RbAgGaF6 [No. 5]; SCAN+rVV10; volume: 17.2 Å³/atom
Fe3Al2Si [No. 123]; HSE12 (remark: doubtful); volume: 11.6 Å³/atom
Mg2Zn2S3Se [No. 6], -1.6% uniaxial deformation along [010]; DFT (PBEsol); volume: 21.5 Å³/atom
TaSnSe2 [No. 187]; PET-MAD-S 1.6 (machine-learned potential); volume: 23.8 Å³/atom
In2Al3Sb5 [R3m]; DFT (r2SCAN); volume: 31.7 Å³/atom
sodium sulfhydrate (NaHS) [No. 63]; r²SCAN-L; volume: 16.3 Å³/atom
In3AlAs4 [No. 160], +0.8% uniaxial deformation along [11-20]; DFT (r2SCAN); volume: 27.1 Å³/atom
In2GaP3 [P3m1], -1.5% biaxial strain in the (0001) plane; PBEsol+D3(BJ); volume: 22.6 Å³/atom
MgZn2SeTe2 [No. 156]; PET-OMAD-S (machine-learned potential); volume: 27.6 Å³/atom
lanthanum fluoroselenide (LaSeF) [No. 187]; vdW-DF2; volume: 23.0 Å³/atom
In4GaP3Sb2 [No. 160], under 8 GPa; DFT (r2SCAN); volume: 25.3 Å³/atom
Ga2BiSbSe8 [No. 65]; DFT (r2SCAN); volume: 26.5 Å³/atom
LaGaSi [No. 187]; revTPSS; volume: 21.8 Å³/atom
Ti2Pt2GeSi [R3m]; MACE-MPA-0 (machine-learned potential); volume: 17.5 Å³/atom
stannous telluride (SnTe) [No. 156]; vdW-DF3-opt2; volume: 34.7 Å³/atom [expt.: SnTe (Fm-3m): volume = 31.45 Å³/atom (diffraction)]
TiVC [No. 11]; hybrid DFT (HSE06); volume: 11.6 Å³/atom
VRhIn [No. 129]; DFT (r2SCAN); volume: 16.4 Å³/atom
ScSbO4 [No. 65], -3% (010) biaxial strain; MACE-MPA-0 (machine-learned potential); volume: 11.7 Å³/atom
strontium triarsenide (SrAs3) [No. 12]; vdW-DF2; volume: 28.8 Å³/atom
Li4Cl3Br [No. 221]; r²SCAN+D3(BJ); volume: 17.2 Å³/atom
Ti3Zn2Ga [No. 65]; MACE-MPA-0 (machine-learned potential); volume: 15.6 Å³/atom
InGaAl4N2As4 [No. 8]; DFT (r2SCAN); volume: 19.4 Å³/atom
Ba6MgZnS8 [No. 155]; HISS+SOC; volume: 29.3 Å³/atom
Na2MgSiTe4 [I-42m]; MACE-MPA-0 (machine-learned potential); volume: 29.8 Å³/atom
MgZn2F6 [No. 162], under 8 GPa; PBEsol+D3(BJ); volume: 10.3 Å³/atom
AlBr2I [No. 2]; rVV10; volume: 36.5 Å³/atom
CaLa2PtO [No. 123]; DFT (PBEsol); volume: 22.1 Å³/atom
NbVMo2Se8 [No. 25]; rVV10; volume: 21.6 Å³/atom
Ga2SeTe2 [No. 44]; PET-MAD-S 1.6 (machine-learned potential); volume: 30.0 Å³/atom
Na2GeClBr3 [No. 71]; DFT (PBEsol); volume: 29.7 Å³/atom
aluminium monoxycarbide (Al2CO) [No. 115]; DFT (PBEsol); volume: 11.1 Å³/atom
Ag2InSnSb2 [R3m]; PET-OMat-S (machine-learned potential); volume: 26.5 Å³/atom